Simulation summary

Compound & Space group & System & Functional & Remark & Enthalpy of formation [eV atom⁻¹] & measured \\
\hline
Ag2CuNi & Cmmm & 1 + 1 superlattice & WC & - & 0.15 & - \\
PdAuSn8 & C222 & 1 + 1 superlattice & vdW-DF-cx & doubtful: it includes the strain energy of another functional's geometry & -0.17 & - \\
monoclinic SbTeSe & C2/m, No. 12 & - & DFT-PBEsol & - & -0.12 & - \\
cubic MnTe & Fm$\bar{3}$m, No. 225 & - & DFT-HSE06 & not the ground state; doubtful: it includes the strain energy of another functional's geometry & -0.52 & MnTe (hexagonal, P63/mmc): formation enthalpy -109.2 kJ/mol, or -0.5659 eV/atom (298 K) \\
tetragonal Co$_{2}$PtPdSi$_{2}$ & P$\bar{4}$m2, No. 115 & - & DFT-r2SCAN & doubtful: it includes the strain energy of another functional's geometry & -0.41 & - \\
orthorhombic Ca$_{2}$CdZnS$_{4}$ & Pmm2, No. 25 & - & DFT-PBEsol & - & -1.24 & - \\
orthorhombic CsAg$_{2}$BrCl$_{2}$ & Cmcm, No. 63 & - & MS2 & doubtful: it includes the strain energy of another functional's geometry & -0.96 & - \\
rhombohedral Ti$_{2}$Zn$_{3}$Rh$_{3}$ & R$\bar{3}$m, No. 166 & 1 + 1 superlattice & DFT-HSE06 & doubtful: it includes the strain energy of another functional's geometry & -0.51 & - \\
monoclinic BaSrMgZnSi$_{2}$ & Pm, No. 6 & 2 + 2 superlattice & DFT-r2SCAN & - & -0.43 & - \\
orthorhombic Hf$_{3}$SnN & Cmcm, No. 63 & - & DFT-PBEsol & - & -1.07 & - \\
trigonal NbMoCN & P$\bar{3}$m1, No. 164 & 2 + 2 superlattice & DFT-r2SCAN & - & -0.53 & - \\
B2 RhGa & Pm$\bar{3}$m, No. 221 & - & DFT-HSE06 & doubtful: it includes the strain energy of another functional's geometry & -0.93 & formation enthalpy -146.4 kJ/mol (powder, high-temperature direct synthesis calorimetry) \\
monoclinic Sn$_{2}$Bi$_{2}$Te$_{3}$Se$_{3}$ & Pm, No. 6 & 1 + 1 superlattice & r2SCAN+rVV10 & - & -0.30 & - \\
orthorhombic ZrNbMo$_{2}$Si$_{2}$ & Pmn2$_{1}$, No. 31 & - & PET-MAD-S 1.6 (machine-learned potential) & - & -0.67 & - \\
Ti2Pb & Cmcm & - & DFT (LDA) & doubtful: it includes the strain energy of another functional's geometry & -0.10 & - \\
orthorhombic Pt$_{2}$Pd$_{2}$Ni$_{2}$AlGa & Pmmm, No. 47 & 1 + 1 superlattice & OFR2 & doubtful: it includes the strain energy of another functional's geometry & -0.51 & - \\
orthorhombic Pd$_{3}$CuAgSb & Pmma, No. 51 & 2 + 2 superlattice & DFT-HSE06 & - & -0.37 & - \\
IrAl2 & Fm-3m & - & DFT-HSE06 & - & -0.82 & - \\
orthorhombic MgSiAsP & I2$_{1}$2$_{1}$2$_{1}$, No. 24 & 1 + 1 superlattice & PBEsol+D3(BJ) & doubtful: it includes the strain energy of another functional's geometry & -0.31 & - \\
2H delafossite YCuO$_{2}$ & - & - & DFT-PBEsol & - & -2.43 & - \\
orthorhombic YSi$_{3}$ & Cmcm, No. 63 & - & AM05 & doubtful: it includes the strain energy of another functional's geometry & -0.43 & - \\
rhombohedral Ba$_{2}$PtCu & R3m, No. 160 & - & DFT-r2SCAN & - & -0.49 & - \\
orthorhombic TiCoGe & Pnma, No. 62 & - & rSCAN & doubtful: it includes the strain energy of another functional's geometry & -0.58 & - \\
rhombohedral Rb$_{2}$KCu$_{3}$AsP & R3m, No. 160 & - & DFT-r2SCAN & - & -0.37 & - \\
reidite (ZrSiO$_{4}$) & - & - & MACE-MPA-0+D3(BJ) (machine-learned potential) & - & -3.29 & ZrSiO4 (phase not stated): formation enthalpy -2036 kJ/mol, or -3.517 eV/atom (298 K) \\
monoclinic Ba$_{2}$ZrPbO$_{6}$ & C2/m, No. 12 & - & SevenNet-l3i5 (machine-learned potential) & - & -2.48 & - \\
CuAu-ordered CuInS$_{2}$ & - & - & MS2 & - & -0.48 & CuInS2 (I-42d): formation enthalpy -221.7 kJ/mol \\
monoclinic HfTiCSi & Pm, No. 6 & - & vdW-DF-cx & doubtful: it includes the strain energy of another functional's geometry & -0.78 & - \\
Cs2MoI3Br3 & P3m1 & 1 + 1 superlattice & DFT-PBEsol & - & -1.15 & - \\
CrO2 & R3m & - & rev-vdW-DF2 & - & -1.92 & CrO2 (P42/mnm): formation enthalpy -582 kJ/mol (298 K) \\
tetragonal Pt$_{2}$Si & I4/mmm, No. 139 & - & DFT-r2SCAN & - & -0.77 & formation enthalpy -0.64 eV/atom (298.15 K, calorimetry) \\
Ni4Si & Cmmm & - & DFT-r2SCAN & - & -0.17 & - \\